Simulation summary

1. ε-dititanium nitride (space group P42/mnm), substitutional In on the Ti site, 1 in 16: DFT-PBEsol mean density of states in a window of roughly ±0.4 eV centred on E_F 0.547 states/eV per atom
2. TiHf2Mg2 (space group I4/mmm), neutral vacant Hf site, 25-atom cell: DFT-r2SCAN mean density of states in a window of roughly ±0.4 eV centred on E_F 0.739 states/eV per atom
3. WTaC (space group P-3m1), substitutional Nb on the Ta site (site 2 of 2), 25% Nb: DFT-r2SCAN mean density of states in a window of roughly ±0.4 eV centred on E_F 0.339 states/eV per atom
4. MoW2Ta2 (space group R-3m): r²SCAN+SOC mean density of states in a window of roughly ±0.4 eV centred on E_F 0.565 states/eV per atom
5. Ti2TaMoAl8 (space group Pmm2), Zn substituting for Al (site 3 of 8), 1 in 16: DFT-PBEsol mean density of states in a window of roughly ±0.4 eV centred on E_F 0.522 states/eV per atom
6. Al2Ti5CN2 (space group R-3m), substitutional Bi on the Ti site (next to 6 N), 1 in 20: DFT-PBEsol mean density of states in a window of roughly ±0.4 eV centred on E_F 0.454 states/eV per atom
7. L12 Rh3V, substitutional Ti on the vanadium site, 1 in 8: r²SCAN+SOC mean density of states in a window of roughly ±0.4 eV centred on E_F 0.671 states/eV per atom
8. Pd6SiSb2 (space group P31m), Pb substituting for Sb, 1 in 12: HISS mean density of states in a window of roughly ±0.4 eV centred on E_F 0.231 states/eV per atom
9. Ba4Sb3 (space group I-43d), Cs substituting for Ba, 1 in 16: DFT-r2SCAN mean density of states in a window of roughly ±0.4 eV centred on E_F 0.991 states/eV per atom
10. LaPtBi (space group P63mc), neutral Pt vacancy, 54-atom cell: DFT-r2SCAN (remark: doubtful) mean density of states in a window of roughly ±0.4 eV centred on E_F 0.317 states/eV per atom
11. alpha-iron disilicide: DFT (LDA) mean density of states in a window of roughly ±0.4 eV centred on E_F 0.411 states/eV per atom
12. CoB (space group Cmcm): DFT-PBEsol mean density of states in a window of roughly ±0.4 eV centred on E_F 0.445 states/eV per atom
13. beta-W-type InNb3, substitutional Hf on the In site, 1 in 8: DFT-HSE06 mean density of states in a window of roughly ±0.4 eV centred on E_F 0.914 states/eV per atom
14. NiRuCa2Ge2 (space group P-4m2), substitutional Co on the Ru site, 1 in 4: DFT-HSE06 mean density of states in a window of roughly ±0.4 eV centred on E_F 0.404 states/eV per atom, spin polarisation in the vicinity of the Fermi level 5.33 %, total spin magnetic moment of the cell 2.827 Bohr magnetons, max. atomic spin moment m_s 1.863 Bohr magnetons
15. IrTa (space group I41/amd): optB86b-vdW mean density of states in a window of roughly ±0.4 eV centred on E_F 0.604 states/eV per atom
16. Pd7Y (space group Fm-3m), neutral vacant Pd site (next to 10 Pd and 2 Y), 32-atom cell: r²SCAN+SOC mean density of states in a window of roughly ±0.4 eV centred on E_F 0.970 states/eV per atom
17. AlPtLu (space group Pnma), neutral vacant Lu site, 24-atom cell: DFT-PBEsol mean density of states in a window of roughly ±0.4 eV centred on E_F 0.463 states/eV per atom
18. A15 IrNb3, substitutional Sb on the Nb site, 1 in 24: DFT-PBEsol mean density of states in a window of roughly ±0.4 eV centred on E_F 0.751 states/eV per atom
19. Ca2Pd3Ga (space group R-3m), Ta substituting for Ca, 6.25% Ta: DFT (LDA) mean density of states in a window of roughly ±0.4 eV centred on E_F 0.463 states/eV per atom
20. V8Ni (space group I4/mmm), neutral O interstitial, 27-atom cell: DFT-PBEsol mean density of states in a window of roughly ±0.4 eV centred on E_F 1.030 states/eV per atom
21. Al2CuRh2FeTi2 (space group P-4m2), neutral Ti antisite on the Fe site, 32-atom cell: r²SCAN+rVV10 (remark: doubtful) mean density of states in a window of roughly ±0.4 eV centred on E_F 0.444 states/eV per atom, spin polarisation in the vicinity of the Fermi level 13.16 %, total spin magnetic moment of the cell 3.599 Bohr magnetons, max. atomic spin moment m_s 1.625 Bohr magnetons
22. Ir2Si (space group Pnma), substitutional As on the Si site, 1 in 8: DFT-HSE06 mean density of states in a window of roughly ±0.4 eV centred on E_F 0.360 states/eV per atom
23. Fe3Pt (space group P63/mmc): DFT-r2SCAN mean density of states in a window of roughly ±0.4 eV centred on E_F 0.791 states/eV per atom, spin polarisation in the vicinity of the Fermi level -65.39 %, max. atomic spin moment m_s 3.075 Bohr magnetons [lab value: Fe3Pt (Pm-3m): ordered moment 2.7 μB (for Fe)]
24. InZrN2 (space group P4/nmm): BEEF-vdW mean density of states in a window of roughly ±0.4 eV centred on E_F 0.186 states/eV per atom